Mg2YTaO6 [R3] | HSEsol | calculated band gap 6.00 eV
magnesium zinc sulfide MgZnS₂ [P4̄m2], ε_biax = +1.5% in the (001) plane, all other strains zero | GW (G0W0@HSE06) | calculated band gap 4.47 eV
ZrLaNO₂ [I2₁2₁2₁] | PBEsol | calculated band gap 2.20 eV; vs measured: ZrLaNO2 (Pnma): band gap 2.8 eV
indium gallium telluride In₅GaTe₈ [I4̄], [001] axis strained uniaxially by +3% | PBEsol | calculated band gap 0.00 eV
magnesium mercury zinc selenide MgHg₂Zn₂Se₅ [R3m], in the CdHg₂Zn₂Se₅ lattice | HSE06 | calculated band gap 0.82 eV
K2NiF4-type strontium orthostannate [I4/mmm], [110] axis strained uniaxially by -1% | HSE06 | calculated band gap 4.57 eV; vs measured: unstrained Sr2SnO4 (Cmce): optical gap 4.6 eV (roughly, at an unstated temperature, by optical absorption)
C18H12N2S2 [C2] | rVV10 | calculated band gap 2.81 eV
barium tungsten oxide Ba₂WO₅ [Pnma] | CAM-B3LYP | calculated band gap 7.51 eV; vs measured: band gap 3.9 eV (powder, UV-vis diffuse reflectance)
cadmium mercury telluride Cd₂Hg₃Te₅ [I4̄m2] | optB88-vdW | calculated band gap 0.00 eV
C14H4Se12 [P21] | rev-vdW-DF2 | calculated band gap 1.06 eV
SnCdTlKS₄ [I222] | LDA | calculated band gap 2.26 eV
AgLiCs₂Br₂Cl₂ [Pmm2] | CAM-B3LYP | calculated band gap 6.77 eV